Simulation summary

According to PBE+D3, Na3As in Fm-3m has a calculated minimum direct band gap of 0.317 eV.
According to r2SCAN+D3(BJ), CdAlS2Cl in P2/m, #10 (at 1.5 GPa) has a calculated minimum direct band gap of 2.239 eV.
At the PBE+D3 level, ordered In0.5Ga0.5Te in R3m, #160 (remark: without LO-TO splitting) shows a top zone-centre optical mode of 256 1/cm.
According to LDA, CuSn in P6/mmm, #191 (+2.4% biaxial strain in the (0001) plane, other dimensions held) has a density of states within about 0.2 eV of the Fermi energy of 0.395 states/eV per atom, an E_strained − E_unstrained of 14.64 meV atom⁻¹ and a direction-averaged in-plane stress σ_ip (positive for tension) of 5.011 GPa.
At the r2SCAN level, Zn3Al2O6 in R3m, #160 shows a calculated minimum direct band gap of 2.199 eV.
In the lab, CdTe (Fm-3m) shows a bulk modulus of 68.7 GPa (6-coordinate, high-pressure phase). According to r2SCAN, rock-salt CdTe in Fm-3m has a bulk elastic modulus of 54 GPa.
At the PET-MAD-S 1.6 (machine-learned potential) level, HfTiN in Cmmm, #65 (-3% biaxial strain in the (100) plane) shows an atomic volume of 13.2 Å³ per atom.
At the PBEsol level, Na3AsSe4 in P-42_1c, #114 shows a formation energy of -0.68 eV per atom.
At the PBE level, an isolated sheet of ordered MoS1.5Se0.5 (+0.5% biaxial strain in its plane) shows a calculated energy band gap of 1.50 eV.
According to LDA, cubic perovskite barium metagermanate (at 4 GPa) has an atomic volume of 11.4 Å³ per atom.
According to PBE, Sn3GeSi2 in P3m1 (+0.5% biaxial strain in the (10-10) plane) has a calculated energy band gap of 0.00 eV.
At the LDA level, Na6SbBi in P-6m2, #187 shows an atomic volume of 28.1 Å³ per atom.
When BaO (phase not stated) at ambient pressure is measured, the electron mass is 0.59 m_e (600 K, Hall mobility). At the LDA level, rock-salt barium monoxide (at 1 GPa) shows an electron band mass of 0.45 m0.
At the PBE level, Al4N3F3 in C2, #5 shows an a of 9.478 angstrom, a length of lattice vector b of 4.636 angstrom, a cell parameter along the c axis of 5.262 angstrom, a mass per unit volume of 3.442 g/cm³, a mean nearest-neighbour (NN) spacing of 1.886 angstrom and a β (conventional cell) of 120.3 degrees.
At the r2SCAN level, CdZnGe2O6 in R3, #146 shows an atomic volume of 10.6 Å³ per atom.
At the PBE level, ordered Sn0.5Ge0.5O2 in P2_1/c, #14 (+0.5% biaxial strain in the (001) plane) shows a longest Ge–X distance (X = first-shell neighbor) of 1.999 angstrom and an out-of-plane strain ε_⊥ for the (001) orientation of -0.347 %.
According to optB88-vdW, GeBiGaSe4 in I-4m2 (remark: doubtful: it includes the strain energy of another functional's geometry) has a formation energy of -0.20 eV per atom.
In the lab, HfO2 (P21/c) shows a volume of 11.53 Å³/atom (diffraction). At the PBE level, monoclinic hafnium dioxide shows an atomic volume of 11.7 Å³ per atom.
At the GFN1-xTB (tight binding) level, ordered W0.25Mo0.75S2 in Pmm2, #25 (+1.2% biaxial strain in the (010) plane) (remark: doubtful: it relaxed to a cell whose proportions differ from the given one's by over 8%) shows an electron band mass of 0.80 m0.
At the PET-OMat-S (machine-learned potential) level, Mn2PCl in R-3m (at 1.5 GPa) (remark: doubtful: it relaxed to a cell whose proportions differ from the given one's by over 8%) shows an atomic volume of 16.4 Å³ per atom.
According to PBE, AuBiSn2O6 in Pmm2, #25 has an atomic volume of 14.4 Å³ per atom.
In experiments on TiO2 (P42/mnm), the volume is 10.38 Å³/atom (diffraction). According to rigid-ion Morse (force field), TiO2 (titania) in P3_221, #154 has an atomic volume of 19.2 Å³ per atom.
At the PBEsol level, SiC2 (silicon dicarbide) in P-3m1, #164 shows an atomic volume of 9.1 Å³ per atom.
At the PBE level, ordered Ta1.5Nb0.5O5 in Pmm2, #25 (+1% biaxial strain in the (001) plane) shows an a of 3.896 angstrom, a length of lattice vector b of 7.495 angstrom, a cell parameter along the c axis of 6.197 angstrom, a mass per unit volume of 7.302 g/cm³, a mean nearest-neighbour (NN) spacing of 1.950 angstrom and a minimum first-shell distance around Ta of 1.935 angstrom.
At the PBE level, MgPbO3 in R3c, #161 shows an electron band mass of 0.28 m0.
At the EAM (force field) level, PtAu in Pm, #6 shows an atomic volume of 17.1 Å³ per atom.
At the PBEsol level, CSi3 in Cm, #8 shows a density of states within about 0.4 eV of the Fermi energy of 0.230 states/eV per atom.
According to PW91, RhPtAl2 in P4/mmm, #123 (-2.25% biaxial strain in the (001) plane) has an atomic volume of 14.2 Å³ per atom.
According to r2SCAN, Li2PbWO6 in P4/m, #83 (remark: doubtful: it includes the strain energy of another functional's geometry) has a formation energy of -1.76 eV per atom.
At the GFN1-xTB (tight binding) level, Ga2AlAs3 in P3m1 (-2.4% biaxial strain in the (10-10) plane) (remark: without LO-TO splitting) shows a top zone-centre optical mode of 348 1/cm.
According to CHGNet 0.3.0 (machine-learned potential), PtPdNi2Si4 in Pm, #6 (+1% biaxial strain in the (100) plane) has an E_strained − E_unstrained of 0.772 meV atom⁻¹ and a direction-averaged in-plane stress σ_ip (positive for tension) of 0.959 GPa.
At the PBEsol level, an isolated sheet of ordered MoSe0.5Te1.5 shows a calculated minimum direct band gap of 1.143 eV.